First-principles data

LAK gives neutral P_i in CdNaP (#186) (24 atoms per supercell) a total magnetization of the cell of 0.992 μ_B and a largest atomic spin magnetic moment of 0.166 μ_B. PBE predicts that Hg substituting for In in H2InCrO4 (Pm) (1 in 4) has a total magnetization of the cell of 11 μ_B and a largest atomic spin magnetic moment of 2.685 μ_B. PBEsol gives Cl_C in WC (#71) ((110)-oriented, in-plane biaxial strain of -1.5%, 1 of 16 sites doped) an a-axis length of 3.026 angstrom, a b lattice parameter of 3.226 angstrom, a c-axis length of 4.280 angstrom, an average distance from the dopant site to its 6 nearest neighbors of 2.468 angstrom and a volumetric strain based on volume per atom of 3.578 %. PBE predicts that hexagonal LiO has an atomic volume of 8.3 Å³ per atom. As measured, LiO (P63/mmc) has a volume of 8.37 Å³/atom (diffraction). PBE+D3(BJ) gives a two-dimensional structure of Sb2SeTe2 (#160) (N = 3 layers) an average nearest-neighbor distance of 2.953 angstrom, an out-of-plane distance between the outermost atoms of 26.74 angstrom and an average spacing between neighboring layers of 9.749 angstrom. PBE predicts that Ag_Zn in SnZnO3 (#155) (25% Ag-doped) has an a-axis length of 5.406 angstrom, a c-axis length of 14.54 angstrom, an average distance from the dopant site to its 3 nearest neighbors of 2.236 angstrom and a volumetric strain based on volume per atom of 3.088 %. r2SCAN predicts that N_O (site 3 of 4) in ordered Zr0.25Hf0.75O2 (#10) (on 1 of 16 sublattice sites) has a substitutional energy of 5.44 eV. HSE06@PBE gives the (110) surface of thortveitite-type Cd2As2O7 (C2/m) (5.5 Å film) a theoretical E_gap of 3.83 eV. LAK predicts that tetragonal rutile VO2 has an average DOS within approximately ±0.4 eV of the Fermi level of 0.436 states/eV per atom, a degree of spin polarisation around EF of 99.87 % and a largest atomic spin magnetic moment of 1.140 μ_B. PBE+D3(BJ) predicts that InSb (110) (film thickness 13.9 Å) (remark: doubtful: it includes the strain energy of another functional's geometry) has a surface formation energy of 0.54 J/m². PBE gives Ga3Al2PSb3As (Cm) a formation enthalpy of -0.25 eV/atom. PBE+D3(BJ) gives Janus SnSSe a theoretical min. direct gap of 1.227 eV. PBEsol predicts that GaAu (#62) has an a-axis length of 6.077 angstrom, a b lattice parameter of 3.642 angstrom, a c-axis length of 6.341 angstrom, a volumetric mass density of 12.62 g/cm3, an average nearest-neighbor distance of 2.613 angstrom and a smallest interatomic separation of 2.613 angstrom. In experiments on it, a = 6.267, b = 3.421, c = 6.397 Å (diffraction, on the paper's own axes). PBEsol predicts that Nb2O5 (#59) has an atomic volume of 13.9 Å³ per atom. As measured, Nb2O5 (C2/c) has a volume of 11.91 Å³/atom (diffraction). PBE gives CuAl (#166) an average DOS within approximately ±0.2 eV of the Fermi level of 0.307 states/eV per atom and a Fermi velocity averaged over the Fermi surface of 9.676 10⁵ m/s. PBEsol gives Cl substituting for O (next to 2 Ta) in TaNbO5 (Pm) (1 in 20) a substitutional energy of 3.20 eV.